| formula | space group | system | measured | theory | remark | result |
|---|---|---|---|---|---|---|
| tetragonal PtNiMo2Ti8 | I4/mmm | - | - | LDA | - | density of states within about 0.4 eV of the Fermi level 1.331 states/eV per atom |
| trigonal Sn2GeSe3 | P3m1 | +1.6% biaxial strain in the (11-20) plane, other dimensions held | - | r²SCAN | - | theoretical smallest direct gap 0.401 eV |
| rhombohedral Au5W | R32 | - | - | GGA-PBEsol | - | energy of formation 0.34 eV per atom |
| Sc2HfGa5 | I4mm | - | - | HSE | doubtful: it includes the strain energy of another functional's geometry | energy of formation -0.56 eV per atom |
| wurtzite silicon carbide | - | +1.2% uniaxial strain along [1-100] | unstrained SiC (P63mc): volume = 10.34 Å³/atom (diffraction) | rSCAN | - | volume 10.4 Å³ per atom |
| trigonal Pt2HfLaGe2 | P-3m1 | - | - | GGA-PBEsol | - | resistivity times mean free path, ρλ (in the basal plane) 23.85 10⁻¹⁶ Ω m²; resistivity times mean free path, ρλ (along c) 14.94 10⁻¹⁶ Ω m²; Poisson's ratio (Hill average) 0.317; longitudinal speed of sound in a polycrystal 4.107 km/s; transverse speed of sound in a polycrystal 2.126 km/s; elastic Debye temperature 263.3 K |
| Li4CaSb2 | R-3m | - | - | GGA-PBEsol | - | static permittivity 18.8 |
| Cs2Cu2Cl2IBr | Amm2 | - | - | r2SCAN+D4 | - | mean electron mass 0.33 electron masses |
| orthorhombic NiY2Mg | Cmmm | - | - | r²SCAN | - | lattice constant a 4.859 Å; lattice constant b 4.853 Å; lattice constant c 7.986 Å; density 4.599 g/cm³; mean distance to the nearest neighbour 3.035 Å; mean distance from Ni to its 8 nearest neighbours 2.914 Å |
| tetragonal InPtCu2 | I4/mmm | - | - | GGA-PBEsol | - | volume 14.4 Å³ per atom |
| CoNiZn2 | P4/mmm | - | - | HSE | - | theoretical band gap 0.00 eV |
| rhombohedral BSiSbN4 | R3 | - | - | MS0 | - | energy of formation -0.35 eV per atom |
| hexagonal RbBrF2 | P6_3/mmc | +0.75% shear strain between [0001] and [1-100] | - | GGA-PBEsol | - | mean electronic relative permittivity 2.174; long-wavelength refractive index (mean over directions) 1.474 |
| trigonal dititanium nitride | P-3m1 | +2.4% shear strain between [11-20] and [1-100] | - | MACE-MPA-0 (machine-learned potential) | - | energy relative to the unstrained cell 3.014 meV/atom; shear stress 3.237 GPa |
| AgGaCl3Br | P1 | - | - | LDA | - | volume 25.6 Å³ per atom |
| tetragonal Bi2MgCaRb2 | P-4m2 | - | - | r²SCAN | - | mean electron mass 0.12 electron masses |
| hexagonal PbMn3 | P6_3/mmc | - | - | HSE | - | energy of formation 0.12 eV per atom |
| tetragonal Y2AsN | P4/mmm | at 10 GPa | - | r²SCAN | without LO-TO splitting | top optical phonon 322 cm⁻¹ |
| tetragonal UCu3O4 | I4/mmm | - | - | r²SCAN | doubtful; without LO-TO splitting | top optical phonon 485 cm⁻¹ |
| Ga2S2Te | I41md | - | - | HSE | - | theoretical band gap 3.05 eV |
| RbMgH2F | P4/mmm | - | - | LDA | - | elastic Debye temperature 484.6 K |
| W2AgRh | Pmm2 | on the lattice of W2IrRh | - | r²SCAN | - | density of states within about 0.2 eV of the Fermi level 0.609 states/eV per atom; mean Fermi velocity 4.304 10⁵ m/s; Drude plasma energy (mean over directions) 5.033 eV; resistivity times mean free path, ρλ (mean over directions) 9.923 10⁻¹⁶ Ω m² |
| tetragonal ZrScN2 | P4/mmm | -1.5% uniaxial strain along [110] | - | GGA-PBEsol | - | volume 11.3 Å³ per atom |
| orthorhombic GePb5C2 | Pmm2 | - | - | GGA-PBEsol | - | volume 25.4 Å³ per atom |